Computed values

- La3Ru2Ga2 [P21/m]: r²SCAN calculated Eg 0.00 eV
- Y3InO6 [Ia-3]: HSE06 calculated Eg 3.99 eV; vs experimental value: Y1.5In0.5O3 (alloy, Ia-3): band gap = 4.7 eV (film, UV-vis transmission)
- CdZn4Se5 [I-4m2]: r²SCAN calculated Eg 1.57 eV; vs experimental value: Cd0.2Zn0.8Se (alloy, zincblende, F-43m): band gap = 2.37 eV (film, 300 K, spectroscopic ellipsometry)
- CdO [Fm-3m]: HSE06 calculated Eg 0.90 eV; vs experimental value: optical gap = 2.5 eV (direct)